Simulation summary

CuN3 (copper(I) azide) in Cmcm, #63 by r2SCAN -> volume 12.2 Å³ per atom
In3TeI in Cmcm, #63 by r²SCAN+rVV10 -> volume 35.6 Å³ per atom
ThBeSn in I41md by r2SCAN -> volume 22.6 Å³ per atom
Cr2Se2IBr in Pmmm, #47 by r²SCAN+rVV10 -> volume 24.6 Å³ per atom
CsBeSb in P6_3/mmc, #194 by r2SCAN -> volume 32.2 Å³ per atom
LiCaGe2 in Pnma by r2SCAN -> volume 21.0 Å³ per atom; vs measured: volume 21.35 Å³/atom (diffraction)
rocksalt cesium hydride by r²SCAN+rVV10 -> volume 31.1 Å³ per atom; vs measured: volume 32.40 Å³/atom (diffraction)
Nb2In7C in R-3m by r2SCAN -> volume 21.8 Å³ per atom
In2Ga4O9 in P-3c1 by r2SCAN -> volume 10.6 Å³ per atom
Pr2MgAu5Zn2 in R-3m by r2SCAN -> volume 20.8 Å³ per atom
Mo3SiP5 in P31m by r2SCAN -> volume 16.2 Å³ per atom
RhCuH2 in R-3m, #166 by r2SCAN -> volume 7.8 Å³ per atom
CsBF4 (caesium tetrafluoroborate) in F-43m, #216 by r2SCAN -> volume 18.7 Å³ per atom; vs measured: CsBF4 (Pnma): volume 18.14 Å³/atom (diffraction)
K2NaAuO2 in Ibam, #72 by r²SCAN+rVV10 -> volume 17.8 Å³ per atom
ThOTe in P4/nmm by PBEsol -> volume 21.0 Å³ per atom; vs measured: volume 21.47 Å³/atom (diffraction)
ScRhZn2 in Fm-3m, #225 by PBE -> volume 15.5 Å³ per atom